Computed values

Task: estimate the r2SCAN result for MgAg3Al2 in P-3m1 (no spin).
Answer: cell volume per atom 17 Å³ per atom

Q: What does r2SCAN+U give for barium monoferrite (BaFe2O4) in No. 5?
A: The calculated lowest direct bandgap is 3.43 eV.

Q: What does r2SCAN give for Ni2SnS4 in Cmmm?
A: The heat of formation is -0.4 eV per atom.

Task: estimate the the Bethe-Salpeter equation (on r2SCAN's bands) result for Rb2AgBiI6 in No. 147 (gap: HSE06).
Answer: BSE binding energy of the lowest singlet exciton 0.545 eV, energy offset ΔE of the lowest optically bright exciton from the lowest singlet state 0.000 meV, total oscillator strength of the first bright excitonic transition 0.51 per nm³, oscillator strength of the first bright exciton along its strongest polarization direction 0.8 per nm³ and singlet–triplet exchange splitting of the lowest exciton 123.5 meV

In experiments on Pb2WO5 (C2/c), the band gap is 3.4 eV (powder, UV/Vis reflectance edge).
Task: estimate the HSE06 result for Pb2WO5 in No. 15.
Answer: calculated energy band gap 3.0 eV

Task: estimate the r2SCAN+rVV10 result for Mo5O14Cl2 in No. 7.
Answer: heat of formation -2.0 eV per atom

Task: estimate the PBE result for Ce2ScB5 in Pmma.
Answer: compression modulus 123 GPa

Q: What does r2SCAN+U give for RbKMnF6 in No. 216?
A: The cell volume per atom is 16 Å³ per atom.